Simulation summary

DFT (PBEsol) predicts that HfO2 (space group P42/nmc) (-3.6% biaxial strain in the (100) plane, other dimensions held) has a mean distance to the nearest neighbour of 2.053 Å, a shortest distance from O to its first shell of neighbours of 2.043 Å and a longest distance from O to its first shell of neighbours of 2.073 Å.
DFT (PBE) predicts that Ga3AlAs4 (space group P3m1) (at 4 GPa) has a lattice constant a of 3.987 Å, a lattice constant c of 13.13 Å, a density of 4.922 g/cm³, a mean distance to the nearest neighbour of 2.446 Å, a shortest distance from Al to its first shell of neighbours of 2.438 Å and a longest distance from Al to its first shell of neighbours of 2.448 Å.
PET-OMat-S (machine-learned potential) gives ordered PdSi₀.₂₅Ge₀.₇₅ (space group R3, #146) (remark: without LO-TO splitting) a top optical phonon of 284 cm⁻¹.
PET-OMAD-S (machine-learned potential) predicts that Si (remark: without LO-TO splitting) has a top optical phonon of 505 cm⁻¹. In experiments on it, the highest zone-centre phonon is 520.9 cm⁻¹ (Raman).
r2SCAN meta-GGA predicts that PbCl2 (space group P42/mnm) has a mean electron mass of 0.63 electron masses.
PBE+D3 gives ordered InP₀.₅As₀.₅ (space group P4̄m2, #115) (+1% uniaxial strain along [100]) a volume of 27.9 Å³ per atom.
DFT (PBEsol) predicts that ordered Cu₃Sn₀.₅Si₀.₅ (space group Pmm2, #25) (+2.4% uniaxial strain along [010], other dimensions held) has a density of states within about 0.2 eV of the Fermi level of 0.245 states/eV per atom, an energy relative to the unstrained cell of 3.206 meV/atom and a uniaxial stress, positive in tension of 3.607 GPa.
MACE-MPA-0 (machine-learned potential) gives ScBa₂NbO₆ (space group P4/mmm, #123) (on the lattice of ScPb2NbO6) (remark: without LO-TO splitting) a top optical phonon of 756 cm⁻¹.